GGA-PBEsol predicts that rhombohedral Ba$_{2}$BiI (R-3m) (remark: without LO-TO splitting) has a maximum zone-center phonon frequency (no LO-TO splitting) of 102 cm⁻¹.
r²SCAN gives tetragonal MgAg$_{2}$GeS$_{4}$ (I-42m) (remark: without LO-TO splitting) a maximum zone-center phonon frequency (no LO-TO splitting) of 371 cm⁻¹.
PET-OMAD-S (machine-learned potential) predicts that Al2B3P4Sb (R3m) (on the lattice of Al2B3P4As) (remark: without LO-TO splitting) has a maximum zone-center phonon frequency (no LO-TO splitting) of 789 cm⁻¹.
rVV10 predicts that hexagonal PbSnS$_{2}$ (P6$_{3}$mc) (at the lattice parameters of CdSnS$_{2}$) (remark: without LO-TO splitting) has a maximum zone-center phonon frequency (no LO-TO splitting) of 308 cm⁻¹.
r²SCAN gives rhombohedral MgCN$_{2}$ (R-3m) (remark: without LO-TO splitting) a maximum zone-center phonon frequency (no LO-TO splitting) of 2176 cm⁻¹.
When unstrained WF5 (C2/m) is measured, the highest zone-centre phonon is 751 cm⁻¹ (powder, 295 K, ATR infrared spectroscopy). rVV10 predicts that monoclinic WF$_{5}$ (C2/c) ((001) biaxial strain, ε = -1.2%) (remark: without LO-TO splitting) has a maximum zone-center phonon frequency (no LO-TO splitting) of 689 cm⁻¹.
GGA-PBEsol predicts that cubic AgRhCuSi (F-43m) (remark: without LO-TO splitting) has a maximum zone-center phonon frequency (no LO-TO splitting) of 240 cm⁻¹.
BEEF-vdW predicts that HfVSe2Te2 (P-6m2) (remark: without LO-TO splitting) has a maximum zone-center phonon frequency (no LO-TO splitting) of 289 cm⁻¹.
PET-OMAD-S (machine-learned potential) gives HfZrPd2Cu2Al2 (P-4m2) (remark: without LO-TO splitting) a maximum zone-center phonon frequency (no LO-TO splitting) of 274 cm⁻¹.
MACE-MPA-0 (machine-learned potential) gives AcLuTe3 (Cmcm) (remark: without LO-TO splitting) a maximum zone-center phonon frequency (no LO-TO splitting) of 142 cm⁻¹.
r²SCAN predicts that cubic Cr$_{2}$Co (Fd-3m) ((111) biaxial strain, ε = -1.5%) (remark: without LO-TO splitting) has a maximum zone-center phonon frequency (no LO-TO splitting) of 333 cm⁻¹.
r²SCAN gives Cu2Ga2STe3 (C2) (+3.6% shear strain between [100] and [010]) (remark: without LO-TO splitting) a maximum zone-center phonon frequency (no LO-TO splitting) of 308 cm⁻¹.
MACE-MPA-0 (machine-learned potential) gives rhombohedral Mg$_{2}$Pb$_{3}$S$_{3}$Se$_{2}$ (R-3m) ((10-10) biaxial strain, ε = -1%) (remark: without LO-TO splitting) a maximum zone-center phonon frequency (no LO-TO splitting) of 288 cm⁻¹.
Experimentally, CdO (rocksalt, Fm-3m) has a highest zone-centre phonon of 262 cm⁻¹ (infrared measurements). r²SCAN predicts that trigonal CdO (P3m1) (remark: without LO-TO splitting) has a maximum zone-center phonon frequency (no LO-TO splitting) of 458 cm⁻¹.
Experiment gives MoO2 (monoclinic, P21/c) a highest zone-centre phonon of 740 cm⁻¹ (film, Raman spectroscopy). SevenNet-l3i5 (machine-learned potential) predicts that rutile MoO$_{2}$ (+2.4% [110]/[001] shear strain) (remark: without LO-TO splitting) has a maximum zone-center phonon frequency (no LO-TO splitting) of 819 cm⁻¹.
GGA-PBEsol gives monoclinic Cu$_{2}$HgSiSSe$_{3}$ (Cm) (remark: without LO-TO splitting) a maximum zone-center phonon frequency (no LO-TO splitting) of 454 cm⁻¹.
PET-MAD-S 1.6 (machine-learned potential) gives orthorhombic WMoGeSi$_{3}$ (Amm2) (remark: without LO-TO splitting) a maximum zone-center phonon frequency (no LO-TO splitting) of 412 cm⁻¹.
PET-MAD-S 1.6 (machine-learned potential) predicts that tetragonal CuInSn (P4$_{2}$/mmc) (remark: without LO-TO splitting) has a maximum zone-center phonon frequency (no LO-TO splitting) of 163 cm⁻¹.
r²SCAN predicts that rhombohedral Ti$_{2}$Pd$_{2}$GeSi (R3m) ((0001) biaxial strain, ε = +1.2%) (remark: without LO-TO splitting) has a maximum zone-center phonon frequency (no LO-TO splitting) of 318 cm⁻¹.
r²SCAN predicts that monoclinic Al$_{2}$S$_{2}$Se (Cc) (remark: without LO-TO splitting) has a maximum zone-center phonon frequency (no LO-TO splitting) of 504 cm⁻¹.
GGA-PBEsol gives D03 Fe$_{3}$Ga (remark: doubtful; without LO-TO splitting) a maximum zone-center phonon frequency (no LO-TO splitting) of 286 cm⁻¹.
r²SCAN gives tetragonal Ba$_{2}$CrVSO$_{5}$ (I4mm) (at the lattice parameters of Ba$_{2}$CrNbSO$_{5}$) (remark: without LO-TO splitting) a maximum zone-center phonon frequency (no LO-TO splitting) of 608 cm⁻¹.
HSE predicts that rhombohedral YTiN$_{2}$ (R-3m) (remark: without LO-TO splitting) has a maximum zone-center phonon frequency (no LO-TO splitting) of 601 cm⁻¹.
r²SCAN predicts that AlB3N4 (P-43m) (+3% uniaxial strain along [111]) (remark: without LO-TO splitting) has a maximum zone-center phonon frequency (no LO-TO splitting) of 1029 cm⁻¹.
r²SCAN gives tetragonal Ca$_{3}$AsBrCl$_{2}$ (P4/mmm) (remark: without LO-TO splitting) a maximum zone-center phonon frequency (no LO-TO splitting) of 247 cm⁻¹.
PET-OMAD-S (machine-learned potential) gives orthorhombic Y$_{3}$Cu$_{2}$ (Cmmm) (remark: without LO-TO splitting) a maximum zone-center phonon frequency (no LO-TO splitting) of 179 cm⁻¹.
rVV10 predicts that Ti2Pt2S3Se5 (Pm) (+2.25% uniaxial strain along [001]) (remark: without LO-TO splitting) has a maximum zone-center phonon frequency (no LO-TO splitting) of 313 cm⁻¹.
r²SCAN gives monoclinic Sc$_{2}$Te$_{2}$Se (Cc) (remark: without LO-TO splitting) a maximum zone-center phonon frequency (no LO-TO splitting) of 275 cm⁻¹.
HSE predicts that cubic MnFe$_{2}$Si (Fm-3m) ((110) biaxial strain, ε$_{∥}$ = +1.6%, ε$_{⊥}$ = 0) (remark: doubtful; without LO-TO splitting) has a maximum zone-center phonon frequency (no LO-TO splitting) of 305 cm⁻¹.
As measured, unstrained SiO2 (rutile (stishovite), P42/mnm) has a highest zone-centre phonon of 967 cm⁻¹ (Raman scattering). GGA-PBEsol predicts that tetragonal SiO$_{2}$ (I-42d) (uniaxial [110] strain of +2%) (remark: without LO-TO splitting) has a maximum zone-center phonon frequency (no LO-TO splitting) of 1110 cm⁻¹.
In experiments on BaSi2 (orthorhombic, Pnma), the highest zone-centre phonon is 486 cm⁻¹ (film, Raman microscopy). SOGGA gives trigonal BaSi$_{2}$ (P-3m1) (remark: without LO-TO splitting) a maximum zone-center phonon frequency (no LO-TO splitting) of 431 cm⁻¹.
MACE-MPA-0 (machine-learned potential) predicts that monoclinic MgBi$_{2}$S$_{6}$ (C2/m) (remark: without LO-TO splitting) has a maximum zone-center phonon frequency (no LO-TO splitting) of 491 cm⁻¹.